Calculated properties

With TASK, we obtain for InGa2AlAs4 (Cm) (-1.5% uniaxial strain along [001]) a theoretical band gap of 1.77 eV. Calculations on TlInSSe (P4/mmm) (at 1 GPa) with GGA-PBEsol yield a theoretical band gap of 0.00 eV. With GGA-PBEsol, we obtain for NaBiS2 (P4/mmm) (at 1 GPa) a theoretical band gap of 0.00 eV. In experiments on NaBiS2 (alloy, Fm-3m), the band gap is 1.4 eV (nanostructure, optical absorption). Calculations on Zn3Ga2O6 (R3m) (+1% biaxial strain in the (0001) plane) with PBE+D3(BJ) yield a theoretical band gap of 0.87 eV. With GGA-PBEsol, we obtain for KNaCr2Se4 (C2/m) (spins alternating (100) planes) a theoretical band gap of 1.03 eV. With B3LYP, we obtain for Na3CuO3 (P42/mnm) (-0.75% biaxial strain in the (110) plane) a theoretical band gap of 3.07 eV. With HSE06@PBE, we obtain for NaO3Cl (P21/m) a theoretical band gap of 6.76 eV. With PBE+D3(BJ), we obtain for MoVS4 (P-6m2) (+1.5% biaxial strain in the (0001) plane, other dimensions held) a theoretical band gap of 0.00 eV. Calculations on Y2Sc2AlInN6 (P2/m) (-4.5% biaxial strain in the (001) plane) with r²SCAN yield a theoretical band gap of 0.74 eV. Calculations on a two-dimensional (2D) nanosheet of SnPtSe4 with HSE06@PBE yield a theoretical band gap of 1.49 eV. Calculations on Mo2S3Te (Imm2) (+2.25% biaxial strain in the (010) plane) with LDA yield a theoretical band gap of 0.15 eV. Calculations on GeSiC2 (P-4m2) (-0.75% biaxial strain in the (001) plane) with GW (G0W0 from LDA) yield a theoretical band gap of 2.31 eV. Calculations on InGa4AlSb6 (P3m1) with LDA+SOC yield a theoretical band gap of 0.00 eV. Calculations on TiWCN (R3m) (at 3 GPa) with GGA-PBE yield a theoretical band gap of 0.00 eV. Calculations on a two-dimensional (2D) nanosheet of ZrS2 with HSE06@PBE yield a theoretical band gap of 2.05 eV. Calculations on 2H-SiGe with HSE06@PBE yield a theoretical band gap of 0.96 eV. Experiment gives Si0.5Ge0.5 (alloy, amorphous) an optical gap of 1.45 eV (film, hydrogenated a-Si,Ge:H, about 50 at.% Ge, glow discharge, Tauc plot).